Computed values

crystal & space group & case & theory & calculated electronic band gap [eV] & experimental value \\
\hline
elemental selenium & P3₁21 & - & HSE06 & 1.0 & band gap 1.8 eV (hexagonal selenium, quoted experimental value) \\
ScSbSeTe₂ & P2₁/m & under biaxial strain of -1.5% in the (001) plane & PBEsol & 0.8 & - \\
HfZrO4 & P-4m2 & -3% uniaxial strain along [001] & GW (G0W0@LDA) & 5.7 & - \\
Li2Zn2InSb & R3m & - & LDA & 0.0 & - \\
WOSe & P6̄m2 & uniaxially strained by -3% along [0001] & PBE & 0.0 & - \\
wurtzite carborundum & - & input structure: wurtzite (B4) & PBE0 & 3.9 & band gap 3.3 eV (2H, indirect) \\
Cu₂TaNbO₆ & R3̄ & - & PW91 & 0.5 & - \\
In₄Al₂P₃Sb₃ & P3m1 & +2.25% [0001] uniaxial strain, lateral dimensions fixed & PBE & 0.0 & - \\
gamma-Si3N4 & Fd-3m & - & LDA & 3.3 & band gap 4.8 eV (c (cubic)) \\
hexagonal trilithium antimonide & P6₃/mmc & - & GW (G0W0@PBE) & 1.1 & band gap 1.0 eV (hexagonal, n-type photocathode) \\
Y6AlN7 & C2/m & - & PBE & 0.4 & - \\
cobaltous fluoride & P4₂/mnm & - & PBE & 0.6 & - \\
GaInO₃ & R3̄ & constrained to the ScInO₃ lattice & PBEsol0 & 3.2 & unstrained GaInO3 (β-Ga2O3 type, C2/m): band gap 3.3 eV (approximate) \\
Sr₂GaSbO₆ & P4/mbm & - & HSE06@PBE & 2.4 & Sr2GaSbO6 (I4/m): band gap 3.52 eV (powder, 295 K, diffuse reflectance) \\
GeSiO₄ & P312 & - & HSE06@PBE & 6.3 & - \\
HfZrSnS₆ & P3m1 & constrained to the HfZrSnSe₆ lattice & PBE+D3(BJ) & 1.1 & - \\
MgGe₂O₄ & Imma & - & r2SCAN & 1.5 & - \\
WTiV₂O₈ & Pm & - & PBE & 0.0 & - \\
Cu4In3Sn & Pmm2 & -1.2% uniaxial strain along [001] & PBE & 0.0 & - \\
TiPtSi & F-43m & - & HSE06 & 1.7 & - \\
NaLiB₂F₈ & Amm2 & under biaxial strain of +1% in the (010) plane & PBE+D3(BJ) & 8.1 & - \\
HgZnS₂ & P3m1 & uniaxially strained by -1.5% along [112̄0] & HSE06@PBE & 1.4 & - \\
MnHfO₃ & R3c & under biaxial strain of +0.75% in the (0001) plane & PBE & 2.1 & - \\
TiMo3N4 & P-3m1 & +2% biaxial strain in the (0001) plane & LDA & 0.0 & - \\